{"compound": "B1 Ba1 Ru1", "space_group": "No. 129", "method": "r2SCAN meta-GGA", "remark": "the magnetic order is undecided", "highest magnetic moment on any atom [μ_B]": 0.10, "spontaneous magnetization [T]": 0.11, "abs((N_↑ − N_↓)/(N_↑ + N_↓)) at EF [%]": 15}
{"compound": "Cr1 In1 O6 Sr3", "space_group": "No. 167", "method": "r2SCAN meta-GGA", "highest magnetic moment on any atom [μ_B]": 2.40, "spontaneous magnetization [T]": 0.00, "FM stabilisation energy against the most favourable competing order [meV per magnetic atom]": -7}
{"compound": "Cd24 Ni1 O32 Zn7", "space_group": "No. 8", "method": "r2SCAN meta-GGA", "remark": "the magnetic order is undecided", "highest magnetic moment on any atom [μ_B]": 1.68, "spontaneous magnetization [T]": 0.03, "FM stabilisation energy against the most favourable competing order [meV per magnetic atom]": -1}
{"compound": "Cu1 Gd2 Rb1 Se4", "space_group": "No. 63", "method": "r²SCAN+rVV10", "highest magnetic moment on any atom [μ_B]": 6.97, "spontaneous magnetization [T]": 0.00, "FM stabilisation energy against the most favourable competing order [meV per magnetic atom]": -5}
{"compound": "C1 Y3", "space_group": "No. 71", "method": "r²SCAN+D4", "highest magnetic moment on any atom [μ_B]": 0.21, "spontaneous magnetization [T]": 0.00, "abs((N_↑ − N_↓)/(N_↑ + N_↓)) at EF [%]": 0.00, "FM stabilisation energy against the most favourable competing order [meV per magnetic atom]": -37}
{"compound": "V3MoO4(AsO4)4", "space_group": "P2", "method": "r²SCAN+rVV10", "highest magnetic moment on any atom [μ_B]": 0.35, "spontaneous magnetization [T]": 0.00, "FM stabilisation energy against the most favourable competing order [meV per magnetic atom]": -14}
{"compound": "Pr3Ni", "space_group": "Pnma", "method": "r2SCAN meta-GGA", "remark": "4f moments left out", "highest magnetic moment on any atom [μ_B]": 0.02, "spontaneous magnetization [T]": 0.02, "abs((N_↑ − N_↓)/(N_↑ + N_↓)) at EF [%]": 13}
{"compound": "Al6 Co5", "space_group": "No. 164", "method": "r2SCAN meta-GGA", "highest magnetic moment on any atom [μ_B]": 0.71, "spontaneous magnetization [T]": 0.00, "abs((N_↑ − N_↓)/(N_↑ + N_↓)) at EF [%]": 0.00, "FM stabilisation energy against the most favourable competing order [meV per magnetic atom]": -6}
{"compound": "6R-tantalum disulphide", "method": "r²SCAN+rVV10", "remark": "the magnetic order is undecided", "highest magnetic moment on any atom [μ_B]": 0.22, "spontaneous magnetization [T]": 0.05, "abs((N_↑ − N_↓)/(N_↑ + N_↓)) at EF [%]": 33}
{"compound": "Zn2MnTa2O8", "space_group": "C2/c", "method": "r²SCAN+rVV10", "highest magnetic moment on any atom [μ_B]": 4.15, "spontaneous magnetization [T]": 0.00, "FM stabilisation energy against the most favourable competing order [meV per magnetic atom]": -9}
{"compound": "Ag1 Cs2 F4", "space_group": "No. 64", "method": "r2SCAN meta-GGA", "remark": "the magnetic order is undecided", "highest magnetic moment on any atom [μ_B]": 0.56, "spontaneous magnetization [T]": 0.08, "FM stabilisation energy against the most favourable competing order [meV per magnetic atom]": 0.0, "lab value": "saturation moment per atom = 0.1143 μB (K2NiF4-type layered perovskite, powder, 5 K, field-magnetization scan)"}
{"compound": "B2 Co5 Hf2 Mn1", "space_group": "No. 127", "method": "r2SCAN meta-GGA", "remark": "the magnetic order is undecided", "highest magnetic moment on any atom [μ_B]": 3.50, "spontaneous magnetization [T]": 0.56, "abs((N_↑ − N_↓)/(N_↑ + N_↓)) at EF [%]": 56, "FM stabilisation energy against the most favourable competing order [meV per magnetic atom]": 3}
{"compound": "La2 N1", "space_group": "No. 166", "method": "r2SCAN meta-GGA", "highest magnetic moment on any atom [μ_B]": 0.09, "spontaneous magnetization [T]": 0.11, "abs((N_↑ − N_↓)/(N_↑ + N_↓)) at EF [%]": 28}
{"compound": "Co1 Ge3 La3", "space_group": "No. 44", "method": "r2SCAN meta-GGA", "highest magnetic moment on any atom [μ_B]": 1.34, "spontaneous magnetization [T]": 0.02, "abs((N_↑ − N_↓)/(N_↑ + N_↓)) at EF [%]": 48, "FM stabilisation energy against the most favourable competing order [meV per magnetic atom]": 17}
{"compound": "Cd4 Ni1 Sb16 Sn8 Zn3", "space_group": "No. 82", "method": "r²SCAN+rVV10", "highest magnetic moment on any atom [μ_B]": 0.45, "spontaneous magnetization [T]": 0.00, "abs((N_↑ − N_↓)/(N_↑ + N_↓)) at EF [%]": 0.00, "FM stabilisation energy against the most favourable competing order [meV per magnetic atom]": -7}
{"compound": "3R-niobium(IV) selenide", "method": "r²SCAN+D3", "remark": "the magnetic order is undecided", "highest magnetic moment on any atom [μ_B]": 0.54, "spontaneous magnetization [T]": 0.15, "abs((N_↑ − N_↓)/(N_↑ + N_↓)) at EF [%]": 71, "FM stabilisation energy against the most favourable competing order [meV per magnetic atom]": 1}
{"compound": "C8 Cr1 N32 Si15", "space_group": "No. 1", "method": "r2SCAN meta-GGA", "remark": "the magnetic order is undecided", "highest magnetic moment on any atom [μ_B]": 1.53, "spontaneous magnetization [T]": 0.03, "FM stabilisation energy against the most favourable competing order [meV per magnetic atom]": 0.0}
{"compound": "Ce1 Ge1 Ir1", "space_group": "No. 62", "method": "r2SCAN meta-GGA", "highest magnetic moment on any atom [μ_B]": 0.61, "spontaneous magnetization [T]": 0.17, "abs((N_↑ − N_↓)/(N_↑ + N_↓)) at EF [%]": 50, "FM stabilisation energy against the most favourable competing order [meV per magnetic atom]": 10}
{"compound": "NaBaMn4As4", "space_group": "P4/mmm", "method": "r2SCAN meta-GGA", "highest magnetic moment on any atom [μ_B]": 3.83, "spontaneous magnetization [T]": 0.00, "abs((N_↑ − N_↓)/(N_↑ + N_↓)) at EF [%]": 0.00, "FM stabilisation energy against the most favourable competing order [meV per magnetic atom]": -372}
{"compound": "Ge4 Mn4 Y1 Zr1", "space_group": "No. 123", "method": "r2SCAN meta-GGA", "highest magnetic moment on any atom [μ_B]": 3.41, "spontaneous magnetization [T]": 0.00, "abs((N_↑ − N_↓)/(N_↑ + N_↓)) at EF [%]": 0.00, "FM stabilisation energy against the most favourable competing order [meV per magnetic atom]": -33}
{"compound": "As32 Be16 Sn15 Tc1", "space_group": "No. 81", "method": "r2SCAN meta-GGA", "remark": "the magnetic order is undecided", "highest magnetic moment on any atom [μ_B]": 0.69, "spontaneous magnetization [T]": 0.01, "FM stabilisation energy against the most favourable competing order [meV per magnetic atom]": 0.0}
{"compound": "Cu1 Gd1 Zn2", "space_group": "No. 62", "method": "r²SCAN+rVV10", "highest magnetic moment on any atom [μ_B]": 7.16, "spontaneous magnetization [T]": 1.28, "abs((N_↑ − N_↓)/(N_↑ + N_↓)) at EF [%]": 2, "FM stabilisation energy against the most favourable competing order [meV per magnetic atom]": 24}
{"compound": "Al12 O24 Se2 Sr7 Ta1", "space_group": "No. 1", "method": "r2SCAN meta-GGA", "remark": "the magnetic order is undecided", "highest magnetic moment on any atom [μ_B]": 0.34, "spontaneous magnetization [T]": 0.01, "FM stabilisation energy against the most favourable competing order [meV per magnetic atom]": 0.0}
{"compound": "GdNi9In2", "space_group": "P4/mbm", "method": "r2SCAN meta-GGA", "highest magnetic moment on any atom [μ_B]": 7.05, "spontaneous magnetization [T]": 0.00, "abs((N_↑ − N_↓)/(N_↑ + N_↓)) at EF [%]": 0.00, "FM stabilisation energy against the most favourable competing order [meV per magnetic atom]": -18}